DFT results

r2SCAN+D3(BJ) gives CdN3 (P2_1/c, No. 14) a hole mass (harmonic mean over directions) of 0.507 m_e.
MVS predicts that Hf2NbMo3 (R-3m, No. 166) (biaxially strained by +2% in the (0001) plane) has a density of states within about 0.2 eV of the Fermi level of 0.536 states/eV per atom.
rev-vdW-DF2 predicts that Hf3SnS7Se (P3m1) has a median energy of the optical transitions of 4.089 eV and a hole mass (harmonic mean over directions) of 0.313 m_e.
GFN1-xTB (tight binding) gives SbB3N4 (Cm, No. 8) (lattice parameters set to AlB3N4 values) (remark: doubtful: it relaxed to a cell whose proportions differ from the given one's by over 8%) a hole mass (harmonic mean over directions) of 2.152 m_e, a shear modulus (Hill average) of 54.78 GPa, a Young's modulus (Hill average) of 143.7 GPa and a Poisson's ratio (Hill average) of 0.311.
PET-OMat-S (machine-learned potential) gives Ru5CuAl6 (Cmmm, No. 65) a bulk modulus of 180 GPa.
GGA-PBEsol gives SnSiGe2 (Pmm2, No. 25) a bulk modulus of 63 GPa.
PET-OMat-S (machine-learned potential) gives ErFeGa5 (P4/mmm, No. 123) a volume of 17.3 Å³/atom.
When RbZn4As3 (P4/mmm) is measured, a = 4.171, c = 10.355 Å (200 K, diffraction). HSE predicts that RbZn4As3 (P4/mmm) has a density of 5.187 g/cm³, a mean distance to the nearest neighbour of 2.671 Å, a lattice constant a of 4.180 Å, a lattice constant c of 10.47 Å and a mean distance from the Rb site to its 20 nearest neighbours of 3.975 Å.